Computed values

formula & symmetry & system & experiment & theory & remark & result \\
\hline
MnPt$_{10}$ intermetallic & C2/m & - & - & r2SCAN & doubtful: it includes the strain energy of another functional's geometry & formation energy -0.19 eV/atom \\
Cu2CdSnTe4 & I-42m & - & a = 6.198, c = 12.256 Å (stannite, 300 K), density = 6.127 g/cm³ (stannite, 300 K, X-ray) & r2SCAN & - & lattice parameter along the a axis 6.255 Å; unit-cell edge length c 12.37 Å; mass density 5.961 g/cm^3; average nearest-neighbor distance ⟨d$_{NN}$⟩ 2.644 Å \\
potassium hexaboride & Pm$\bar{3}$m & - & - & PET-MAD-S 1.6 (machine-learned potential) & - & average volume per atom 10.7 Å^3/atom \\
Co$_{3}$Cu$_{7}$ intermetallic & Cm & - & - & PBEsol & - & average Co-site bond length (12 nearest neighbors) 2.481 Å \\
wolframite indium tantalate & - & uniaxial [100] strain of -3% & InTaO4 (wolframite, P2/c): a = 4.826, b = 5.775, c = 5.155 Å (powder XRD, on the paper's own axes) & PBEsol & - & lattice parameter along the a axis 4.695 Å; unit cell dimension b 5.889 Å; unit-cell edge length c 5.220 Å; mass density 8.279 g/cm^3; average nearest-neighbor distance ⟨d$_{NN}$⟩ 1.966 Å; d$_{min}$(In–first shell) 2.127 Å \\
Ti$_{2}$FeIr$_{2}$CuGa$_{2}$ & P$\bar{4}$m2 & P$\bar{4}$m2-ordered, unlike-pair fraction 100% & - & PBEsol & - & average volume per atom 13.5 Å^3/atom \\
C$_{10}$H$_{7}$N$_{3}$ & P$\bar{1}$ & +2.4% biaxial strain in (010), no Poisson relaxation & - & HSE06+D3(BJ) & - & computed direct gap E$_{g}$,dir 3.183 eV \\
CdB2O4 & I4/m & -3.6% uniaxial strain along [001] & - & MACE-MPA-0 (machine-learned potential) & - & average volume per atom 10.5 Å^3/atom \\